Q: What does r2SCAN+D3(BJ) give for C2H4S2 in Pna21 (+2.25% shear strain between [010] and [100]) (remark: doubtful: the cell may not be fully relaxed)?
A: The mean electron effective mass is 2.38 m_e.

Task: estimate the WC result for B2 NiMn in Pm-3m.
Answer: net magnetic moment 2.14 μB/atom

Q: What does DFT-HSE06 give for trigonal Al2TiLa3O9 in P-3m1 (under an applied pressure of 6 GPa)?
A: The largest spin moment on one atom is 0.810 μB.

In experiments on Sb (R-3m), the volume is 30.21 Å³/atom (299 K, diffraction).
Q: What does PET-OMAD-S (machine-learned potential) give for orthorhombic Sb in Cmmm?
A: The volume is 28.7 Å³/atom.

Task: estimate the DFT-HSE06 result for Sn4Se3S in C2.
Answer: volume 27.8 Å³/atom

Task: estimate the rMS-RPBEl result for orthorhombic Al2In2SbAs3 in Cmmm (remark: doubtful).
Answer: extinction coefficient at 589 nm 3.570

Task: estimate the r2SCAN+rVV10 result for WTe2 in P-6m2 (remark: doubtful: two programs disagree under rev-vdW-DF2).
Answer: hole mass (harmonic mean over directions) 1.427 m_e

Task: estimate the DFT-r2SCAN result for monoclinic NiCu4Si2S7 in C2 (under an applied pressure of 6 GPa).
Answer: density of states within about 0.4 eV of the Fermi level 0.293 states/eV per atom, spin polarisation near the Fermi level -15.19 % and largest spin moment on one atom 1.145 μB

Task: estimate the MACE-MPA-0 (machine-learned potential) result for Co2ZrSi2 in I4/mmm (-1.5% biaxial strain in the (100) plane).
Answer: energy relative to the unstrained cell 7.664 meV/atom and mean in-plane stress, positive in tension -6.197 GPa

Task: estimate the DFT-HSE06 result for Li4FeP2 in Immm (remark: doubtful: it includes the strain energy of another functional's geometry).
Answer: formation energy -0.35 eV/atom

Q: What does DFT-PBEsol give for orthorhombic VTaIn6O8 in Pmm2 (+1.6% (001) biaxial strain)?
A: The energy relative to the unstrained cell is 1.503 meV/atom and the mean in-plane stress, positive in tension is 0.855 GPa.

Task: estimate the DFT-r2SCAN result for monoclinic Fe2PdTe4 in C2/m.
Answer: net magnetic moment 0.74 μB/atom

Q: What does DFT-r2SCAN give for Ca2Ni4AgSn3 in P-4m2?
A: The density is 6.699 g/cm³, the mean distance to the nearest neighbour is 2.669 Å, the lattice constant a is 4.366 Å, the lattice constant c is 10.13 Å and the mean distance from the Sn site to its first shell of neighbours is 2.524 Å.

Task: estimate the HISS result for C6H12N2S4 in P-1 (at 2 GPa) (remark: doubtful).
Answer: mean electron effective mass 0.56 m_e

Task: estimate the DFT (LDA) result for CsRb2ReO4 in I-4.
Answer: volume 20.3 Å³/atom

As measured, Sn (I41/amd) has a volume of 27.05 Å³/atom (diffraction).
Task: estimate the MS2 result for bcc Sn in Im-3m.
Answer: volume 25.7 Å³/atom

In the lab, TiO2 (phase not stated) shows a band gap of 3.0 eV (298 K).
Task: estimate the DD-PBE0 result for hexagonal TiO2 in P63/mmc.
Answer: calculated band gap 6.37 eV

Task: estimate the DFT-r2SCAN result for tetragonal SO2 in P42/mnm.
Answer: density of states within about 0.2 eV of the Fermi level 0.099 states/eV per atom

Task: estimate the DFT-r2SCAN result for tetragonal Mo5W4Nb in P4/mmm (-2% uniaxial deformation along [001]).
Answer: volume 15.8 Å³/atom

Q: What does DFT-PBEsol give for zinc-blende MgTe (-4.5% strain along [111], no Poisson relaxation)?
A: The onset of strong absorption (10 per μm) is 3.542 eV, the reflectance at 589 nm is 21.44 %, the refractive index at 589 nm is 2.724, the extinction coefficient at 589 nm is 0.000, the refractive index at 193 nm is 1.532 and the extinction coefficient at 193 nm is 2.543.

Q: What does MACE-MPA-0 (machine-learned potential) give for KYbBr3 in Pm-3m (+0.75% biaxial strain in the (111) plane)?
A: The energy relative to the unstrained cell is 0.421 meV/atom and the mean in-plane stress, positive in tension is 0.242 GPa.

Q: What does DFT-PBEsol give for Fe2Co3PdNi2 in Cmmm?
A: The net magnetic moment is 1.48 μB/atom.

Q: What does DFT-r2SCAN give for tetragonal Zr2OF5 in I4/mmm?
A: The reflectance at 589 nm is 0.728 %, the refractive index at 589 nm is 1.063, the extinction coefficient at 589 nm is 0.165, the refractive index at 193 nm is 1.817 and the extinction coefficient at 193 nm is 0.449.

Task: estimate the PET-MAD-S 1.6 (machine-learned potential) result for cubic AlPd7 in Fm-3m (remark: without LO-TO splitting).
Answer: highest zone-center phonon frequency 244 cm-1

Q: What does MACE-MPA-0 (machine-learned potential) give for orthorhombic ZrSi2 in Cmcm (+2.25% strain along [100], no Poisson relaxation)?
A: The energy relative to the unstrained cell is 7.322 meV/atom and the uniaxial stress, positive in tension is 6.126 GPa.

Task: estimate the DFT-HSE06 result for RbNa2Cu3P2 in R-3m.
Answer: formation energy -0.41 eV/atom

Q: What does DFT-PBEsol give for monoclinic RuCuSr3O6 in C2/c?
A: The mean distance from the Ru site to its 6 nearest neighbours is 1.982 Å.

Q: What does PET-OMat-S (machine-learned potential) give for trigonal Ni2CoV2Si4 in P3m1?
A: The shear modulus (Hill average) is 48.64 GPa, the Young's modulus (Hill average) is 132.2 GPa, the elastic constant C11 is 212.2 GPa, the elastic constant C12 is 132.6 GPa, the elastic constant C13 is 128.3 GPa and the elastic constant C33 is 202.1 GPa.

Task: estimate the DFT-PBEsol result for orthorhombic USSe in Pnma.
Answer: density of states within about 0.4 eV of the Fermi level 1.925 states/eV per atom, spin polarisation near the Fermi level 91.85 % and largest spin moment on one atom 1.791 μB

Q: What does MACE-MPA-0 (machine-learned potential) give for orthorhombic Ni2MnZr2 in Immm?
A: The volume is 16.1 Å³/atom.

In the lab, La3Cu3Sb4 (I-43d) at ambient pressure shows a = 9.83 Å.
Q: What does DFT-PBEsol give for La3Cu3Sb4 in I-43d (at 2 GPa)?
A: The lattice constant a is 9.670 Å, the density is 8.040 g/cm³, the mean distance to the nearest neighbour is 2.772 Å, the shortest distance from Cu to its first shell of neighbours is 2.692 Å, the longest distance from Cu to its first shell of neighbours is 2.961 Å and the change in volume is -2.364 %.

Task: estimate the DFT-r2SCAN result for tetragonal AlBa2O4 in I4/mmm.
Answer: density of states within about 0.2 eV of the Fermi level 1.040 states/eV per atom, shear modulus (Hill average) 42.67 GPa, Young's modulus (Hill average) 111.6 GPa, elastic constant C11 151.4 GPa, elastic constant C12 74.55 GPa and elastic constant C13 66.48 GPa